Simulation summary

In the lab, NiFe2O4 (Fd-3m) shows a shear modulus of 73.4 GPa (polycrystal, 298 K), a Young's modulus of 180 GPa and a Poisson's ratio of 0.327 (polycrystal, 298 K). Calculations on inverse spinel NiFe$_{2}$O$_{4}$ (Imma) with BLYP yield an isotropic modulus of rigidity of 62.3 GPa, a tensile modulus (isotropic) of 166 GPa and a ν (polycrystalline) of 0.329. With revTPSS, we obtain for huanzalaite (MgWO$_{4}$) an isotropic modulus of rigidity of 65.3 GPa, a tensile modulus (isotropic) of 170 GPa, a ν (polycrystalline) of 0.301, a single-crystal elastic constant C11 of 218 GPa, a single-crystal elastic constant C12 of 98.4 GPa and a single-crystal elastic constant C13 of 99.5 GPa. Measurements on CdF2 (Fm-3m) find a shear modulus of 33 GPa, a Poisson's ratio of 0.36 (fluorite, 295 K, Hill average of single-crystal constants, ultrasonic pulse), a C11 of 184 GPa (cubic) and a C12 of 68 GPa (fluorite, single crystal, 300 K, ultrasonic). With SCAN, we obtain for fluorite CdF$_{2}$ (Fm$\bar{3}$m) an isotropic modulus of rigidity of 35.9 GPa, a tensile modulus (isotropic) of 97.4 GPa, a ν (polycrystalline) of 0.357, a single-crystal elastic constant C11 of 192 GPa, a single-crystal elastic constant C12 of 74.5 GPa and a single-crystal elastic constant C13 of 74.5 GPa. Experiment gives MnAl2O4 (Fd-3m) a shear modulus of 88.7 GPa (single crystal, Brillouin scattering), a C11 of 271.3 GPa (single crystal, Brillouin scattering) and a C12 of 164.8 GPa (single crystal, Brillouin scattering). With vdW-DF3-opt2, we obtain for MnAl$_{2}$O$_{4}$ spinel an isotropic modulus of rigidity of 76.3 GPa, a tensile modulus (isotropic) of 202 GPa, a ν (polycrystalline) of 0.322, a single-crystal elastic constant C11 of 265 GPa, a single-crystal elastic constant C12 of 150 GPa and a single-crystal elastic constant C13 of 150 GPa.